compound & symmetry & system & observed & method & remark & result \\
\hline
Bi$_{2}$Te$_{3}$ & R$\bar{3}$m & 2D sheet, 3L & - & LDA (VWN) & doubtful: it includes the strain energy of another functional's geometry & cleaving energy 0.32 J/m^2 \\
GeP & C2/m & 2D sheet, 2L & bulk GeP (C2/m): band gap 0.9 eV & HSE06@PBE & - & calculated min. direct gap 1.472 eV \\